DFT results

ordered W₀.₇₅Mo₀.₂₅Se₂ in P6̄m2, on the lattice of W3MoS8; PBE0@PBE; calculated band gap: 1.72 eV
zinc-blende HgSe in F-43m, -1.2% biaxial strain in the (001) plane; DFT-LDA; volume: 28.0 Å³ per atom [measured: unstrained HgSe (F-43m): volume = 28.07 Å³/atom (diffraction)]
MgZnSSe in P3m1, +2.4% biaxial strain in the (0001) plane; GW (G0W0 from PBE); calculated smallest direct gap: 3.180 eV
Sr3GeTe in P3m1; HSE06@PBE; calculated smallest direct gap: 1.049 eV
MoGeSi in Cmmm, +1.2% uniaxial strain along [001]; optB88-vdW; density of states within about 0.2 eV of the Fermi level: 0.143 states/eV per atom
ordered Ge₀.₅Si₀.₅O₂ in Cmmm, +0.8% biaxial strain in the (001) plane; rigid-ion Morse (force field); energy relative to the unstrained cell: 1.619 meV/atom; mean in-plane stress, positive in tension: 3.578 GPa
TiNiSb in F4̄3m; SevenNet-0 (machine-learned potential); volume: 17.6 Å³ per atom [measured: volume = 16.92 Å³/atom (diffraction)]
BaCuP in P6₃/mmc, -0.5% uniaxial strain along [0001]; vdW-DF; density of states within about 0.2 eV of the Fermi level: 0.055 states/eV per atom; energy relative to the unstrained cell: 0.077 meV/atom; uniaxial stress, positive in tension: -0.383 GPa